Calculated properties

Within r²SCAN+rVV10, PaOBr2 (R3m) is found to have a magnetization M of 0.25 μB per atom.

Within r²SCAN, Ni5O6 (C2/m) is found to have a magnetization M of 0.00 μB per atom.

lacunar spinel GaV4Se8 (F-43m) was studied in r²SCAN, where its magnetization M equals 0.38 μB per atom. When GaV4Se8 (rhombohedral distorted lacunar spinel, R3m) is measured, the saturation moment per atom is 0.06538 μB (1.8 K, SQUID magnetometry).

CoO2 (C2/m) was studied in r²SCAN+U+rVV10, where its magnetization M equals 0.00 μB per atom.